DFT results

[DFT (PBE)] (001)-oriented α-PbO2-type germanium dioxide surface (Pbcn), 9.6 Å thin film: calculated energy gap = 2.27 eV; vs observed: bulk GeO2 (rutile, P42/mnm): band gap = 4.68 eV (10 K, optical absorption)
[DFT-LDA] (11-20)-oriented α-NaFeO2-type SrHfN₂ surface (R-3m), 4.9 Å thin film: calculated energy gap = 0.17 eV